- Cu15Al4 (P4/mmm), biaxial ε_∥ = +3%, (001) plane: r²SCAN average volume per atom 12.5 Å³ per atom
- Si2CGe (Pmn21): PET-MAD-S 1.6 (machine-learned potential) average volume per atom 14.7 Å³ per atom
- MoTa2NbC4 (Pmm2), P = 5 GPa: LDA average volume per atom 10.8 Å³ per atom
- aluminium antimonide (R-3m): PBEsol average volume per atom 22.4 Å³ per atom [experiment: AlSb (F-43m): volume = 28.86 Å³/atom (diffraction)]
- L10 MnPd (P4/mmm): AM05 (remark: not the ground state) average volume per atom 14.4 Å³ per atom [experiment: volume = 14.84 Å³/atom (diffraction)]
- Sc3Al2N5 (R-3m): PET-OMat-S+D3(BJ) (machine-learned potential) average volume per atom 10.0 Å³ per atom
- In2Ge2O7 (Fd-3m): MACE-MPA-0+D3(BJ) (machine-learned potential) average volume per atom 10.7 Å³ per atom [experiment: In2Ge2O7 (C2/m): volume = 12.73 Å³/atom (300 K, diffraction)]
- La3Ti2AlO9 (P4/mmm), biaxial ε_∥ = +2%, (100) plane: PBEsol average volume per atom 11.9 Å³ per atom
- W3GeSi5 (Imm2): PBE average volume per atom 14.0 Å³ per atom
- Li4AuCuSb2 (R3m): optB88-vdW average volume per atom 17.3 Å³ per atom
- chalcopyrite BeGeP2, under uniaxial strain of -3% in the [001] direction: PET-OMat-S (machine-learned potential) average volume per atom 17.5 Å³ per atom
- Al2InN3 (P-3m1), biaxial ε_∥ = -1%, (0001) plane: PET-OMat-S (machine-learned potential) average volume per atom 9.8 Å³ per atom
- MgZnO2 (P4mm), +1.5% uniaxial strain along [001]: PET-OMAD-S (machine-learned potential) average volume per atom 9.6 Å³ per atom
- PdCrO2 (C2/m), +3% biaxial strain in the (001) plane: PET-OMat-S (machine-learned potential) (remark: doubtful) average volume per atom 12.4 Å³ per atom
- Cs3BrI2 (I4/mmm): r²SCAN average volume per atom 56.0 Å³ per atom
- MgZn3S2Se2 (P3m1): PET-OMAD-S (machine-learned potential) average volume per atom 21.6 Å³ per atom
- Ta3WC4 (R-3m), under uniaxial strain of -1% in the [0001] direction: PBEsol average volume per atom 10.7 Å³ per atom
- W7Mo (P-4m2), under uniaxial strain of -2% in the [110] direction: EAM (force field) average volume per atom 16.5 Å³ per atom
- HfZrTi2O8 (Pmmm): PBE average volume per atom 11.9 Å³ per atom
- GeBi2Sb2Se7 (P3m1): rev-vdW-DF2 average volume per atom 27.0 Å³ per atom
- Al2NP (R3m), +1% biaxial strain in the (11-20) plane: PBEsol average volume per atom 15.1 Å³ per atom
- Co9Zn2In (I4mm): PBE average volume per atom 12.1 Å³ per atom
- SnSTe (P3m1), +1% uniaxial strain along [0001]: PBE+D3(BJ) average volume per atom 26.3 Å³ per atom
- GeHfO4 (P63mc): PBE average volume per atom 25.7 Å³ per atom [experiment: GeHfO4 (I41/a): volume = 10.34 Å³/atom (diffraction)]